Calculated properties

HSEsol predicts that orthorhombic In$_{10}$Si$_{2}$O$_{19}$ in Cmc2$_{1}$, no. 36 has a V/N of 14 Å³/atom. r²SCAN+rVV10 predicts that orthorhombic InBF$_{4}$ in Pnma, no. 62 has a V/N of 15 Å³/atom. Experimentally, it has a volume of 16.09 Å³/atom (diffraction).